Simulation summary

Calculations on the (1 0 0) SnLa4O8 surface in C2/m with r2SCAN+U+rVV10 yield a surface energy σ of 1.02 J/m2.
With DFT (r2SCAN), we obtain for SnHf3O8 in P-1 a theoretical density of 9.34 g/cm³, a ΔE vs. competing phases of 42 meV/atom and an E_coh per atom of 7.05 eV atom⁻¹.
With DD-RSH-CAM with spin-orbit coupling, we obtain for GaLa3O6 in Cmc2_1 a theoretical electronic band gap of 6.75 eV.
Calculations on the (112) surface of Ba2AgGa7 in P-4m2 with DFT (r2SCAN) yield a surface energy σ of 0.74 J/m2.
Calculations on the neutral Vac_Ir defect in Ir2V in I4_1/amd (Ir-rich regime) with DFT (r2SCAN) yield a formation energy E_f of 2.92 eV.
With hybrid DFT (HSE06), we obtain for Y24La7BaO48 in P-1 (remark: the magnetic order is undecided) a net magnetization of 0.01 μB per atom.
With the study of doping limits (r2SCAN+rVV10, against HSE06's band edges), we obtain for CuPt-ordered GaAs0.5P0.5 an n-type doping limit below the conduction band minimum of 0.10 eV, a p-type doping limit relative to the valence band maximum of -0.82 eV and a higher of the two doping limits, each measured into the gap from its band edge of 0.10 eV.
Calculations on Si3Te4 in R-3m with r2SCAN+rVV10 yield a cell volume per atom of 25.5 Å^3/atom.
Calculations on ZnMnO5As in Pnma with r2SCAN+U yield a bulk modulus of 68 GPa.
Calculations on Sc3MgN in Pm-3m with DFT (r2SCAN) yield a theoretical density of 3.13 g/cm³, a ΔE vs. competing phases of -4 meV/atom, an E_coh per atom of 4.61 eV atom⁻¹ and a Fermi-level density of states of 0.77 per eV per atom.
With r2SCAN+U+rVV10, we obtain for Ta2VO6 in P42/mnm a theoretical electronic band gap of 0.82 eV.
With revTPSS, we obtain for Co5Fe in Cmmm a largest local moment of 2.67 μ_B, a spontaneous magnetization of 2.00 T, an abs(P(EF)) of 67 % and an energy gain of the FM state over the most stable alternative spin configuration of 108 meV per magnetic atom.
When Mg2GeO4 (Fd-3m) is measured, the volume is 10.01 Å³/atom (diffraction). With r2SCAN+U, we obtain for Mg2GeO4 in P4_122 a cell volume per atom of 10.3 Å^3/atom.
Experiment gives Mn2Ga5 (P4/mbm) a saturation moment per atom of 0.3871 μB (magnetisation measurement). Calculations on Mn2Ga5 in P4/mbm with DFT (r2SCAN) (remark: the magnetic order is undecided) yield a net magnetization of 0.73 μB per atom.
With an optimally tuned hybrid (PBE-based, with a spin-orbit correction), we obtain for Al2SrS4 in Cccm a theoretical energy difference ΔEg between the smallest direct and fundamental band gaps using the optimally tuned (OT) hybrid of 0.02 eV.
With DFT (r2SCAN), we obtain for the (2 1 0) FeB-type TiSi surface a CO adsorption energy using the regularized-restored SCAN (r²SCAN) functional of -1.271 eV.
Calculations on B19 WIr in Pmma with DFT (r2SCAN) yield a r2SCAN full-QHA average linear CTE at 300 K of 6.0 10⁻⁶/K and a degree of cancellation of the positive thermal expansivity contribution by negative-γ phonon modes at T = 300 K (r2SCAN meta-GGA) of 0.00 %.
Calculations on AgAu5Ge in P4/mmm with DFT (r2SCAN) yield a shear modulus of 19 GPa and an E of 54 GPa.
With DFT (r2SCAN), we obtain for KSi2BO6 in P212121 a r2SCAN-calculated ε_inf of 2.45.
With DD-RSH-CAM with spin-orbit coupling, we obtain for NbCuK2Se4 in Fddd a theoretical smallest vertical gap relative to the band gap Eg, both from DD-RSH-CAM of 0.07 eV.
Calculations on the (1 1 1) Pd2K surface in Fd-3m with DFT (r2SCAN) yield a work function Φ of 2.40 eV.
With r2SCAN+rVV10, we obtain for the (11-20) Bi5MgLa3 surface in P6_3/mcm a work function Φ of 3.75 eV.
With DFT (r2SCAN), we obtain for the (1 1 1) Rh3Si4 surface in Pnma a surface energy σ of 1.66 J/m2.
Calculations on Y18Cu6GeSi5S42 in R3 with r2SCANh yield a net magnetization of 0.00 μB per atom.
Calculations on Nb10Ge6S in P-31m with DFT (r2SCAN) yield a cell volume per atom of 16.4 Å^3/atom.
Calculations on CoBe16Sn7Ge8As32 in P-4 with DFT (r2SCAN) yield a theoretical electronic band gap of 0.00 eV.
Calculations on CaSb4O8 in P-1 with DFT (r2SCAN) yield a shear modulus of 29 GPa and an E of 76 GPa.
Calculations on the He_i defect in TaY3N4 in Cmmm with DFT (r2SCAN) (remark: in a cell of 16 atoms) yield a binding energy (BE) of one additional He atom of -2.80 eV and a volume occupied by a single inserted He atom of 4.5 Å3.
Calculations on MgZr in P4/mmm with DFT (r2SCAN) yield a net magnetization of 0.00 μB per atom.
With DFT (r2SCAN), we obtain for Au5Pm in F-43m a bulk modulus of 130 GPa.
With DFT (r2SCAN), we obtain for BiGa16Co47 in Fmm2 a net magnetization of 1.21 μB per atom.
With hybrid DFT (HSE06), we obtain for BaPbTi2O6 in P4mm a theoretical electronic band gap of 3.23 eV.